How well do first-principles methods describe cubic CaZrO3?

Volume. Experiment gives 12.99 Å³/atom (diffraction). Calculations give 14.15 Å³/atom with GGA-PBE, 13.81 Å³/atom with HSE, 13.81 Å³/atom with r2SCAN+rVV10, 14.27 Å³/atom with rVV10, 14.43 Å³/atom with SevenNet-l3i5 (machine-learned potential), 13.87 Å³/atom with rSCAN, 13.82 Å³/atom with vdW-DF3-opt1, 13.9 Å³/atom with vdW-DF3-opt2, 13.85 Å³/atom with vdW-DF-cx, 13.76 Å³/atom with GGA-PBEsol, 13.86 Å³/atom with AM05, 13.43 Å³/atom with DFT-LDA, 13.81 Å³/atom with PBE0 and 13.9 Å³/atom with r²SCAN.

Lattice constant a. Measurements give 4.02 Å (diffraction). Calculations give 4.064 Å with DFT-LDA, 4.147 Å with BEEF-vdW, 4.112 Å with r²SCAN, 4.104 Å with r2SCANh, 4.102 Å with HSE, 4.111 Å with vdW-DF3-opt2, 4.098 Å with GGA-PBEsol, 4.073 Å with HSE06+D3, 4.103 Å with r2SCAN+rVV10, 4.106 Å with vdW-DF-cx, 4.121 Å with optB88-vdW, 4.136 Å with GGA-PBE, 4.132 Å with B3LYP and 4.102 Å with PBE0.